At the PET-OMat-S (machine-learned potential) level, KTaO3 (Pm-3m) shows a Voigt–Reuss–Hill shear modulus of 121.3 GPa, a Hill-averaged Young's modulus of 298.6 GPa, a Poisson's ratio (Hill) of 0.230, a polycrystalline longitudinal elastic wave velocity vl of 7.128 km s⁻¹, a transverse wave speed cT in a polycrystalline solid of 4.219 km s⁻¹ and a Debye temperature (elastic) of 590.8 K. Experimentally, KTaO3 (Pm-3m) has a shear modulus of 124 GPa, a Young's modulus of 316 GPa, a Poisson's ratio of 0.27 and a Debye temperature of 594 K (cubic perovskite, from elastic constants, low-temperature limit).
At the PET-OMAD-S (machine-learned potential) level, In2GaN3 (P-3m1) shows a Voigt–Reuss–Hill shear modulus of 91.21 GPa, a Hill-averaged Young's modulus of 234.3 GPa, an elastic tensor component C11 of 308.0 GPa, an elastic tensor component C12 of 144.7 GPa, an elastic tensor component C13 of 89.35 GPa and an elastic tensor component C33 of 369.7 GPa.
According to PET-OMAD-S (machine-learned potential), chalcopyrite zinc tin diarsenide has a Voigt–Reuss–Hill shear modulus of 29.08 GPa, a Hill-averaged Young's modulus of 74.78 GPa, an elastic tensor component C11 of 82.15 GPa, an elastic tensor component C12 of 45.30 GPa, an elastic tensor component C13 of 45.85 GPa and an elastic tensor component C33 of 85.36 GPa. Experimentally, ZnSnAs2 (I-42d) has a Young's modulus of 97.7 GPa.
At the PET-OMAD-S (machine-learned potential) level, tetragonal CsO2 (I4/mmm) shows a Voigt–Reuss–Hill shear modulus of 6.29 GPa, a Hill-averaged Young's modulus of 17.40 GPa, an elastic tensor component C11 of 32.32 GPa, an elastic tensor component C12 of 27.85 GPa, an elastic tensor component C13 of 8.58 GPa and an elastic tensor component C33 of 70.67 GPa.
According to MACE-MPA-0 (machine-learned potential), AgCuSn2 (P-3m1, #164) has a Voigt–Reuss–Hill shear modulus of 18.10 GPa, a Hill-averaged Young's modulus of 49.07 GPa, an elastic tensor component C11 of 78.05 GPa, an elastic tensor component C12 of 51.82 GPa, an elastic tensor component C13 of 39.38 GPa and an elastic tensor component C33 of 92.49 GPa.
According to PET-OMat-S (machine-learned potential), In2N4ScY (I-4m2, #119) has a Voigt–Reuss–Hill shear modulus of 92.52 GPa, a Hill-averaged Young's modulus of 232.8 GPa, an elastic tensor component C11 of 251.5 GPa, an elastic tensor component C12 of 93.51 GPa, an elastic tensor component C13 of 120.8 GPa and an elastic tensor component C33 of 276.5 GPa.
At the PBE level, zinc-blende ZnSe shows a Voigt–Reuss–Hill shear modulus of 27.04 GPa, a Hill-averaged Young's modulus of 70.00 GPa, an elastic tensor component C11 of 79.52 GPa, an elastic tensor component C12 of 45.32 GPa and an elastic tensor component C44 of 36.77 GPa. Measurements on it find a shear modulus of 28.5 GPa (polycrystal), a Young's modulus of 67.2 GPa (cubic), a C11 of 85.9 GPa (295 K, ultrasonic pulse echo), a C12 of 48.8 GPa (298 K) and a C44 of 40.5 GPa (cubic).
According to PBEsol, AgBr4Rb3 (Pm-3m, #221) has a Voigt–Reuss–Hill shear modulus of 7.72 GPa, a Hill-averaged Young's modulus of 20.28 GPa, a maximum zone-centre phonon frequency ω_max of the modelled cell of 124.7 cm^-1, a Poisson's ratio (Hill) of 0.313, a polycrystalline longitudinal elastic wave velocity vl of 2.658 km s⁻¹ and a transverse wave speed cT in a polycrystalline solid of 1.386 km s⁻¹.